Computed values

Crystal & Space group & Case & Functional & Atomic volume [Å3/atom] & experimental value \\
\hline
TiRu$_2$Ta & #123 & - & DFT (r2SCAN) & 15.1 & - \\
HfFeSi & Pnma & - & DFT (LDA) & 13.8 & - \\
face-centered tetragonal indium & - & +0.5% biaxial strain parallel to (110) & PBE+D4 & 26.3 & unstrained In (I4/mmm): volume = 26.02 Å³/atom (diffraction) \\
Ti3Mo3Al2 & R32 & - & EAM (force field) & 17.2 & - \\
L12 NbIr$_3$ & - & - & PET-MAD-S 1.6 (machine-learned potential) & 14.8 & volume = 14.72 Å³/atom (diffraction) \\
wurtzite CdTe & P63mc & - & Stillinger-Weber (force field) & 34.4 & CdTe (F-43m): volume = 34.01 Å³/atom (diffraction) \\
HfAu2Al & Fm-3m & - & DFT (PBEsol) & 17.4 & - \\
B1 lead telluride & - & - & DFT (r2SCAN) & 34.7 & volume = 33.73 Å³/atom (diffraction) \\
SrCdSi & #187 & - & DFT (PBEsol) & 26.1 & - \\
elpasolite cesium silver antimony chloride & - & under 4 GPa pressure & MACE-MPA-0 (machine-learned potential) & 28.5 & Cs2AgSbCl6 (Fm-3m) at ambient pressure: volume = 30.32 Å³/atom (213 K, diffraction) \\
AlNbCN & #156 & - & DFT (PBEsol) & 12.4 & - \\
6H-silicon carbide & - & +2.4% biaxial strain parallel to (11$\bar{2}$0) & MEAM (force field) & 10.7 & unstrained SiC (6-layer polytype, P63mc): volume = 10.36 Å³/atom (diffraction) \\
hexagonal molybdenum phosphide & - & under 8 GPa pressure & DFT (PBE) & 14.1 & MoP (P-6m2) at ambient pressure: volume = 14.35 Å³/atom (diffraction) \\
Ga$_2$AlP$_2$Sb & #156 & - & DFT (LDA) & 22.2 & - \\
Hf$_2$Ge & #140 & -0.75% biaxial strain parallel to (001) & DFT (r2SCAN) & 19.0 & - \\
half-Heusler TiNiSi & - & under 10 GPa pressure & PET-OMat-S (machine-learned potential) & 13.6 & TiNiSi (Pnma) at ambient pressure: volume = 13.19 Å³/atom (diffraction) \\
cubic gallium arsenide & - & under 3 GPa pressure & DFT (PBEsol) & 22.2 & GaAs (F-43m) at ambient pressure: volume = 22.59 Å³/atom (diffraction) \\
MoRuRhAl & P4mm & - & DFT (PBEsol) & 13.7 & - \\
HfMoCP & P3m1 & - & DFT (PBEsol) & 13.4 & - \\
ordered Ge$_{0.5}$Si$_{0.5}$C & #160 & +2% biaxial strain parallel to (0001) & DFT (PBEsol) & 12.0 & - \\
MgBe$_2$N$_2$ & #164 & under 1.5 GPa pressure & PET-MAD-S 1.6 (machine-learned potential) & 7.5 & MgBe2N2 (P-3m1) at ambient pressure: volume = 7.70 Å³/atom (diffraction) \\
Ga$_3$NP$_2$ & #119 & -0.75% biaxial strain parallel to (001) & PET-OMat-S (machine-learned potential) & 17.3 & - \\
calcium cyanamide (CaCN$_2$) & #12 & - & DFT (LDA) & 13.7 & CaCN2 (R-3m): volume = 14.54 Å³/atom (diffraction) \\
zinc-blende InP & F-43m & - & PBEsol+D3(BJ) & 25.1 & volume = 25.41 Å³/atom (diffraction) \\